DFT results

ordered Ge0.2Si0.8 (space group P41212) / r2SCAN+rVV10 / volume 20.9 Å³/atom
MAX-phase GaV2N / DFT (r2SCAN) / volume 11.7 Å³/atom
TbP5O14 (space group P21/c) / DFT (r2SCAN) / volume 12.5 Å³/atom
RhAsSe (space group Pca21) / r2SCAN+rVV10 / volume 17.6 Å³/atom
ScHf8Zr12Nb6N27 (space group Fm-3m) / DFT (r2SCAN) / volume 11.6 Å³/atom
CdHPO3 (space group R-3) / DFT (r2SCAN) / volume 12.4 Å³/atom [experiment: volume = 12.26 Å³/atom (293 K, diffraction)]
Ru4YSr2NaSi4 (space group P4/mmm) / DFT (r2SCAN) / volume 22.0 Å³/atom
needle-like HfSrSe3 (space group Pnma) / DFT (r2SCAN) / volume 26.4 Å³/atom
AlBe2Si2N5 (space group P21) / DFT (r2SCAN) / volume 8.8 Å³/atom
PtRu2W9C8 (space group P-6m2) / DFT (r2SCAN) / volume 11.3 Å³/atom
TaGe2 (space group P6222) / r2SCAN+rVV10 / volume 15.9 Å³/atom [experiment: volume = 15.79 Å³/atom (diffraction)]
Zr5Y2O13 (space group P1) / DFT (r2SCAN) / volume 12.1 Å³/atom
SnIn2CdAs4 (space group I-42m) / r2SCAN+rVV10 / volume 28.1 Å³/atom
CuPt-ordered GaSb0.5As0.5 (space group R3m) / DFT (r2SCAN) / volume 25.8 Å³/atom
VAcO4 (space group P6222), non-spin-polarized / DFT (r2SCAN) / volume 19.2 Å³/atom
Na3Ga2P3O12 (space group Ia-3d) / DFT (r2SCAN) / volume 10.1 Å³/atom
NbSe2 (space group P-62c), no spin / r2SCAN+rVV10 / volume 23.0 Å³/atom [experiment: NbSe2 (P-6m2): volume = 22.24 Å³/atom (diffraction)]
VF3 (space group R-3c) / r2SCAN+U / volume 12.6 Å³/atom [experiment: volume = 12.95 Å³/atom (diffraction)]
TiNa2RbCsO4 (space group Ima2) / r2SCAN+rVV10 / volume 18.0 Å³/atom
L21 SnCuNi2 / hybrid DFT (HSE06) / volume 13.0 Å³/atom [experiment: volume = 13.05 Å³/atom (diffraction)]
Cu4Mg8Al3GeSe16 (space group Cm) / r2SCANh / volume 24.2 Å³/atom
Re2WRuNi2O11F (space group P-1) / DFT (r2SCAN) / volume 10.6 Å³/atom
LaKSiO4 (space group Pnma) / hybrid DFT (HSE06) / volume 16.1 Å³/atom
Ta2TiCN2 (space group P63/mmc) / DFT (r2SCAN) / volume 10.5 Å³/atom
ordered AcAs0.5P0.5 (space group R-3m) / r2SCAN+rVV10 / volume 32.0 Å³/atom
Cu2InAlSe3S (space group P1) / DFT (r2SCAN) / volume 22.1 Å³/atom
AlFeTa (space group Imma) / DFT (r2SCAN) / volume 14.3 Å³/atom
GaAs / r2SCANh / volume 22.6 Å³/atom [experiment: volume = 22.59 Å³/atom (diffraction)]
Ta2C (space group P63/mmc) / DFT (r2SCAN) / volume 14.1 Å³/atom [experiment: Ta2C (P-3m1): volume = 13.77 Å³/atom (293 K, diffraction)]
Mo2In2N3 (space group P-6m2) / r2SCAN+rVV10 / volume 13.4 Å³/atom
V2MnTl3KTeO12 (space group P1) / r2SCAN+rVV10 / volume 15.7 Å³/atom
NaTb2Mg2Zr4B10 (space group P-3m1) / r2SCAN+rVV10 / volume 13.8 Å³/atom